compound  symmetry  functional  result  experimental value
hexagonal LaRu  P63/mmc  r2SCAN meta-GGA  formation energy -0.24 eV per atom  -
rhombohedral In3O4  R-3m  r2SCAN meta-GGA  formation energy -1.61 eV per atom  -
triclinic Mg2TiNbO5N  P1  AFQMC on cohesion (with the RPA's size correction)  cohesive energy by AFQMC 6.09 eV per atom; share of the cohesive energy that comes from correlation 41 %  -
inverse Heusler Fe2CoGe  -  r2SCAN meta-GGA  net magnetic moment 1.47 μB per atom  saturation moment per atom 1.25 μB (polycrystal, 5 K, SQUID magnetometry at 5 T)
tetragonal SrCe2Se4  I-42d  r2SCAN meta-GGA  formation energy -2.28 eV per atom  -
rhombohedral Fe6Cu2Al  R-3  r2SCAN meta-GGA  formation energy 0.03 eV per atom  -
rhombohedral BaNi6Cr6GeO18  R-3  HSE06 hybrid DFT  net magnetic moment 0.00 μB per atom  -
monoclinic In2SnO4  C2/c  r2SCAN+rVV10  formation energy -1.73 eV per atom  -
cubic ScRh3  Pm-3m  isotropic Eliashberg theory in r2SCAN  superconducting temperature by isotropic Eliashberg theory in r2SCAN 0.6 K  -
cubic K3SbTe4  I-43m  r2SCAN+rVV10  density 4.14 g/cm³; energy above competing phases 20 meV/atom; cohesive energy 2.76 eV/atom  -
monoclinic Cd2BeTe3  C2  r2SCAN+rVV10  net magnetic moment 0.00 μB per atom  -
orthorhombic BaNdAgTe3  Cmcm  r2SCAN+rVV10  volume 33.2 Å³ per atom  -
rhombohedral GdIBr  R3m  r2SCAN meta-GGA  shear modulus 9 GPa; Young's modulus 22 GPa  -
hexagonal NiO (nickel oxide)  P63/mmc  r2SCAN+U  largest altermagnetic splitting 0.17 eV; mean altermagnetic splitting 0.023 eV; lead of the best altermagnetic order over the best other 11.2 meV per magnetic atom  -
orthorhombic Sr2MgAlN3  P212121  r2SCAN meta-GGA  volume 14.9 Å³ per atom  -
CdZnSe2  I-42d  r2SCAN meta-GGA  shear modulus 21 GPa; Young's modulus 57 GPa  -
Fe2Ga3Al5  Cmcm  r2SCAN meta-GGA  volume 14.8 Å³ per atom  -
Ca2ThTe4  Cmmm  r2SCAN meta-GGA  bulk modulus 27 GPa  -
monoclinic Nb5TcO15  Cc  r2SCAN meta-GGA  volume 11.9 Å³ per atom  -
trigonal RhGe4  P3121  r2SCAN+DMFT at 600 K with a fixed double counting  magnetic ions' share of the states at the poorer edge of the gap by DMFT, taken as 0 if there is no gap or a wide band sets it 0.00 %  -
MgTi2O4  I41/a  r2SCAN+U  formation energy -3.13 eV per atom  -
Sc2Sn  Pnma  r2SCAN meta-GGA  largest atomic moment 0.58 μB; magnetisation 0.31 T; size of the spin polarisation at Fermi level 28 %; lead of parallel spins over the best other order 34 meV per magnetic atom  -
PbTa4O11  P2/c  r2SCANh  formation energy -2.91 eV per atom  -
MnC6O2N10H8  Aea2  the RPA on the spins' coupling (on r2SCAN+U's orbitals)  lead of parallel spins by the RPA -2 meV per magnetic atom  -